DFT results

Q: What does MACE-MPA-0 (machine-learned potential) give for Pd4RhZn5 (space group P4/mmm, No. 123) (+2% uniaxial strain parallel to [001])?
A: The total energy per atom referenced to zero strain is 0.475 meV/atom and the axial stress under uniaxial loading (tensile positive) is 0.477 GPa.

Q: What does PBEsol give for V5Se4 (space group I4/m)?
A: The DOS within ~0.2 eV of E_F is 0.703 states/eV per atom.

Task: estimate the PBEsol result for SrCo3B (space group Imma).
Answer: ΔH_f 0.03 eV per atom

Task: estimate the TPSS result for SSb4Se5 (space group C2/m, No. 12) (biaxial ε_∥ = -1.2%, (001) plane).
Answer: DOS within ~0.2 eV of E_F 0.141 states/eV per atom

Task: estimate the HSE06 result for Ir6ScV (space group P4/mmm, No. 123).
Answer: theoretical bandgap energy 0.00 eV

Q: What does r2SCAN give for AlNbNi2 (space group P4/mmm, No. 123) (same cell size and shape as NbPd2Al)?
A: The Θ_D (elastic) is 373.4 K.
Experiment gives unstrained AlNbNi2 (Fm-3m) a Debye temperature of 280 K (calorimetric, low-temperature specific heat).

Q: What does DSH give for C12H14N4O6Zn (space group P-1, No. 2) (pressure: 2 GPa)?
A: The theoretical minimum direct energy gap is 5.911 eV.

Task: estimate the PBEsol result for B7NP6 (space group I-4m2, No. 119) (biaxial ε_∥ = +1.5%, (001) plane).
Answer: CBM effective mass 0.32 m0

Q: What does HSE06+D3 give for C14H4S12 (space group P-1) (+3% uniaxial strain along [010]) (remark: doubtful: the cells may differ in a second way, such as a distortion that only some of them made, so their differences needn't come from the stated change)?
A: The V/N is 16.4 Å^3/atom.
Measurements on unstrained C14H4S12 (P-1) find a volume of 15.67 Å³/atom (292 K, diffraction).

Task: estimate the TASK result for CrLaO4 (space group I4_1/a, No. 88) (NSP calculation).
Answer: DOS within ~0.4 eV of E_F 0.783 states/eV per atom

Q: What does PBEsol give for BGa2N3 (space group Imm2, No. 44) (pressure: 10 GPa)?
A: The hole effective mass (harmonic mean over directions) is 0.514 m0.

Task: estimate the PET-MAD-S 1.6 (machine-learned potential) result for Sr2Te3 (space group P-1, No. 2).
Answer: frequency of the lowest Γ-point optical mode (negative values denote imaginary frequencies) 55.41 cm⁻¹